{"formula": "Cr5N6", "sg": "P63/mcm", "case": "neutral N vacancy", "xc": "r2SCAN meta-GGA", "E_f(VX) for the most electronegative element X [eV]": 1.41, "total magnetic moment change ΔM upon vacancy formation [μB]": 1}
{"formula": "La5Ge2Bi2", "sg": "Cmce", "xc": "r2SCAN+rVV10", "remark": "the magnetic order is undecided", "total magnetic moment per atom [μ_B/atom]": 0.1}
{"formula": "ZnLa4Te3", "sg": "Cmmm", "xc": "r2SCAN+rVV10", "total magnetic moment per atom [μ_B/atom]": 0.0}
{"formula": "ordered Hf0.0625Ti0.9375S2", "sg": "R-3m", "xc": "r2SCANh", "total magnetic moment per atom [μ_B/atom]": 0.0}
{"formula": "(110)-oriented TlGd3O surface", "sg": "Pm-3m", "xc": "r2SCAN+rVV10", "surface formation energy [J/m²]": 1.3}
{"formula": "Ti3Te2", "sg": "I4/mmm", "case": "(001) surface", "xc": "r2SCAN+D4", "work function Φ [eV]": 4.1}
{"formula": "Ti3NiAl2N", "sg": "Fd-3m", "case": "(211) surface, no spin", "xc": "r2SCAN meta-GGA", "surface formation energy [J/m²]": 2.4}
{"formula": "Y3Pt2Ga9", "sg": "Immm", "case": "(123) surface", "xc": "r2SCAN meta-GGA", "surface formation energy [J/m²]": 1.2}
{"formula": "(21-31)-oriented Al5Cd surface", "sg": "P6/mmm", "xc": "r2SCAN+rVV10", "remark": "perhaps lowered by a distortion", "surface formation energy [J/m²]": 0.6}
{"formula": "orthorhombic gadolinium orthochromite", "xc": "r2SCAN+U+rVV10", "mean atomic volume [Å3/atom]": 11, "observed": "volume = 11.13 Å³/atom (diffraction)"}
{"formula": "HgZn2O3", "sg": "Fdd2", "case": "interstitial Ne", "xc": "r2SCAN meta-GGA", "volume change on inserting one Ne atom [Å3]": 11.9, "change in total magnetization of the cell upon insertion of one Ne atom [μB]": 0.00}
{"formula": "KSrNb2O6", "sg": "P4/mmm", "xc": "r2SCAN+rVV10", "D_calc [g cm⁻³]": 5.27, "decomposition energy (negative if stable) [meV atom⁻¹]": -18, "cohesive energy Ec [eV per atom]": 6.39, "DOS at the Fermi level [per eV per atom]": 0.18}
{"formula": "K2Rb2OI2", "sg": "I4/mmm", "xc": "TDDFT on the F centre (PBE0, in an embedded cluster)", "mean F-center absorption energy (TDDFT) [eV]": 1.99, "TD-DFT energy of the lowest component of the F-centre absorption band [eV]": 1.949, "energy splitting ΔE of the F center's optical absorption band in TDDFT [eV]": 0.13}
{"formula": "(103)-oriented Sn4RhMg surface", "sg": "I4/mcm", "xc": "RPBE", "work function Φ [eV]": 3.9}
{"formula": "BiSnNa2", "sg": "Pbcm", "xc": "r2SCAN+rVV10", "D_calc [g cm⁻³]": 5.31, "decomposition energy (negative if stable) [meV atom⁻¹]": 3, "cohesive energy Ec [eV per atom]": 2.41, "DOS at the Fermi level [per eV per atom]": 0.22}
{"formula": "SnZnCu2Te2Se2", "sg": "P1", "xc": "r2SCAN+rVV10", "D_calc [g cm⁻³]": 5.93, "decomposition energy (negative if stable) [meV atom⁻¹]": 33, "cohesive energy Ec [eV per atom]": 3.32}
{"formula": "WTaB", "sg": "Cmcm", "xc": "r2SCAN meta-GGA", "H adsorption energy (r2SCAN) [eV]": -1.096}
{"formula": "ReGa2", "sg": "Fddd", "xc": "r2SCAN meta-GGA", "max. atomic moment [μB]": 0.40, "saturation magnetisation μ_0M_s [T]": 0.13, "magnitude of the spin polarisation P at the Fermi energy [%]": 32, "E(lowest non-FM order) − E(FM) [meV per magnetic atom]": 7}
{"formula": "YGe64", "sg": "P-43m", "case": "N(i)", "xc": "r2SCAN meta-GGA", "volume change on inserting one N atom [Å3]": 10.5, "change in total magnetization of the cell upon insertion of one N atom [μB]": 0.00}
{"formula": "ordered Cd0.2Zn0.8O", "sg": "I-4m2", "xc": "r2SCAN meta-GGA", "bulk modulus B [GPa]": 140}
{"formula": "monobasic potassium phosphate (KH2PO4)", "sg": "P-1", "case": "(010) slab", "xc": "band alignment in G0W0 (on r2SCAN's bands)", "ionisation energy of the most stable surface (G₀W₀) [eV]": 9.36, "one-shot GW electron affinity at the most stable facet [eV]": 0.26}
{"formula": "AuRb2Sb", "sg": "Cmcm", "xc": "r2SCAN+rVV10", "D_calc [g cm⁻³]": 5.56, "decomposition energy (negative if stable) [meV atom⁻¹]": -36, "cohesive energy Ec [eV per atom]": 2.64}
{"formula": "CaB2C6", "sg": "Amm2", "xc": "r2SCAN, without spin-orbit coupling, over all directions", "me* [mₑ]": 0.23}
{"formula": "MgNa2GeO4", "sg": "Pc", "xc": "HSE06 hybrid DFT", "mean atomic volume [Å3/atom]": 13}
{"formula": "PbAl2O5", "sg": "Cmcm", "xc": "r2SCAN meta-GGA", "formation energy from the elements [eV per atom]": -2.3}
{"formula": "Hf5Rh3", "sg": "P63/mcm", "case": "(0001) surface", "xc": "the study of adsorption in HSE06 (starting from r2SCAN's structures)", "HSE06-calculated hydrogen adsorption energy ΔE_H [eV]": -1.231}
{"formula": "Zn3SeS2", "sg": "P3m1", "case": "start: r²SCAN", "xc": "G0W0 from r2SCAN", "minimum direct gap from r²SCAN-based G₀W₀ [eV]": 3.10, "energy difference between the lowest direct and fundamental quasiparticle gaps (G₀W₀, r²SCAN starting point) [eV]": 0.00}
{"formula": "Ti5Si3B", "sg": "P63/mcm", "xc": "r2SCAN meta-GGA", "D_calc [g cm⁻³]": 4.42, "cohesive energy Ec [eV per atom]": 5.67, "DOS at the Fermi level [per eV per atom]": 0.704}
{"formula": "CsMgI3", "sg": "P63/mmc", "xc": "r2SCAN+rVV10", "total magnetic moment per atom [μ_B/atom]": 0.0}
{"formula": "TlO2H", "sg": "Pnma", "xc": "r2SCAN meta-GGA", "total magnetic moment per atom [μ_B/atom]": 0.0}
{"formula": "MnTl2GeTe4", "sg": "I-42m", "xc": "HSE06 hybrid DFT", "calculated band gap Eg [eV]": 0.8}
{"formula": "CoY3O6", "sg": "R-3", "xc": "r2SCAN meta-GGA", "total magnetic moment per atom [μ_B/atom]": 0.0}